{"compound": "Sr2AlVO6", "space_group": "P4/mmm", "method": "PET-OMat-S (machine-learned potential)", "shear modulus (Hill average) [GPa]": 103.3, "Young's modulus (Hill average) [GPa]": 255.0, "elastic constant C11 [GPa]": 280.3, "elastic constant C12 [GPa]": 109.0, "elastic constant C13 [GPa]": 105.9, "elastic constant C33 [GPa]": 241.4}
{"compound": "ZrGe2Si3N8", "space_group": "C2", "method": "DFT-PBEsol", "shear modulus (Hill average) [GPa]": 88.38, "Young's modulus (Hill average) [GPa]": 229.0, "Poisson's ratio (Hill average)": 0.296, "longitudinal speed of sound in a polycrystal [km/s]": 8.065, "transverse speed of sound in a polycrystal [km/s]": 4.344}
{"compound": "MgCd2ZnSe4", "space_group": "Pm", "method": "MACE-MPA-0 (machine-learned potential)", "shear modulus (Hill average) [GPa]": 16.38, "Young's modulus (Hill average) [GPa]": 43.74}
{"compound": "InGaAlP3", "space_group": "P3m1", "method": "GFN1-xTB (tight binding)", "shear modulus (Hill average) [GPa]": 31.28, "Young's modulus (Hill average) [GPa]": 81.74, "elastic constant C11 [GPa]": 111.7, "elastic constant C12 [GPa]": 52.18, "elastic constant C13 [GPa]": 40.11, "elastic constant C33 [GPa]": 147.3}
{"compound": "yttrium monoaluminate", "space_group": "R32", "method": "DFT-PBE", "shear modulus (Hill average) [GPa]": 73.45, "Young's modulus (Hill average) [GPa]": 192.8, "elastic constant C11 [GPa]": 302.5, "elastic constant C12 [GPa]": 145.2, "elastic constant C13 [GPa]": 111.7}
{"compound": "InAl2N2As", "space_group": "Imm2", "method": "PET-OMat-S (machine-learned potential)", "shear modulus (Hill average) [GPa]": 48.36, "Young's modulus (Hill average) [GPa]": 124.7}
{"compound": "Fe3TeO6", "space_group": "R3", "method": "CHGNet 0.3.0 (machine-learned potential)", "shear modulus (Hill average) [GPa]": 25.92, "Young's modulus (Hill average) [GPa]": 72.11, "elastic constant C11 [GPa]": 175.4, "elastic constant C12 [GPa]": 129.4, "elastic constant C13 [GPa]": 82.14, "elastic constant C33 [GPa]": 113.5}
{"compound": "SnSi2", "space_group": "I-4m2", "method": "MACE-MPA-0 (machine-learned potential)", "shear modulus (Hill average) [GPa]": 29.60, "Young's modulus (Hill average) [GPa]": 77.98, "elastic constant C11 [GPa]": 111.8, "elastic constant C12 [GPa]": 41.35, "elastic constant C13 [GPa]": 57.24, "elastic constant C33 [GPa]": 105.4}
{"compound": "Ru3Si2", "space_group": "P-6m2", "method": "PET-OMat-S (machine-learned potential)", "shear modulus (Hill average) [GPa]": 14.61, "Young's modulus (Hill average) [GPa]": 42.88, "elastic constant C11 [GPa]": 270.2, "elastic constant C12 [GPa]": 245.6, "elastic constant C13 [GPa]": 142.4, "elastic constant C33 [GPa]": 363.8}
{"compound": "Cu2O", "space_group": "Pn-3m", "method": "revPBE", "remark": "doubtful", "shear modulus (Hill average) [GPa]": 8.46, "Young's modulus (Hill average) [GPa]": 24.44, "elastic constant C11 [GPa]": 87.08, "elastic constant C12 [GPa]": 68.10, "elastic constant C44 [GPa]": 7.83, "Poisson's ratio (Hill average)": 0.445, "expt.": "shear modulus = 10.35 GPa (cuprite), Young's modulus = 30.1 GPa, C11 = 121 GPa, C12 = 108.6 GPa (cuprite, 293 K), C44 = 10.9 GPa (cubic), Poisson's ratio = 0.454 (single crystal, ultrasonic)"}
{"compound": "Co3PtSi4", "space_group": "R3", "method": "PET-OMat-S (machine-learned potential)", "shear modulus (Hill average) [GPa]": 75.67, "Young's modulus (Hill average) [GPa]": 202.3, "elastic constant C11 [GPa]": 307.2, "elastic constant C12 [GPa]": 154.0, "elastic constant C13 [GPa]": 147.4, "elastic constant C33 [GPa]": 349.1}
{"compound": "FeCoPt2", "space_group": "Cmmm", "method": "EAM (force field)", "shear modulus (Hill average) [GPa]": 60.72, "Young's modulus (Hill average) [GPa]": 167.1, "Poisson's ratio (Hill average)": 0.376, "longitudinal speed of sound in a polycrystal [km/s]": 4.319, "transverse speed of sound in a polycrystal [km/s]": 1.928, "elastic Debye temperature [K]": 276.6}
{"compound": "Nb5P6", "space_group": "P6_3/mcm", "method": "MACE-MPA-0 (machine-learned potential)", "shear modulus (Hill average) [GPa]": 74.55, "Young's modulus (Hill average) [GPa]": 185.1, "elastic constant C11 [GPa]": 217.1, "elastic constant C12 [GPa]": 62.46, "elastic constant C13 [GPa]": 84.64, "elastic constant C33 [GPa]": 177.7}
{"compound": "HgZn4Te5", "space_group": "I-4m2", "method": "SevenNet-l3i5 (machine-learned potential)", "shear modulus (Hill average) [GPa]": 17.47, "Young's modulus (Hill average) [GPa]": 46.13, "elastic constant C11 [GPa]": 71.47, "elastic constant C12 [GPa]": 20.06, "elastic constant C13 [GPa]": 36.28, "elastic constant C33 [GPa]": 56.45}
{"compound": "barium titanium oxide", "space_group": "Pm-3m", "system": "on the lattice of BaTaO3", "method": "DFT-r2SCAN", "shear modulus (Hill average) [GPa]": 95.23, "Young's modulus (Hill average) [GPa]": 229.3, "elastic constant C11 [GPa]": 223.4, "elastic constant C12 [GPa]": 81.68, "elastic constant C44 [GPa]": 116.0, "expt.": "unstrained BaTiO3 (P4mm): shear modulus = 37 GPa (298 K); unstrained BaTiO3 (cubic, Pm-3m): Young's modulus = 120 GPa (ceramic, above Tc), C11 = 214 GPa, C12 = 140 GPa, C44 = 119 GPa"}
{"compound": "Ni2CuSn", "space_group": "Amm2", "method": "PET-OMat-S (machine-learned potential)", "shear modulus (Hill average) [GPa]": 51.48, "Young's modulus (Hill average) [GPa]": 138.4, "Poisson's ratio (Hill average)": 0.344, "longitudinal speed of sound in a polycrystal [km/s]": 4.818, "transverse speed of sound in a polycrystal [km/s]": 2.348, "elastic Debye temperature [K]": 331.3}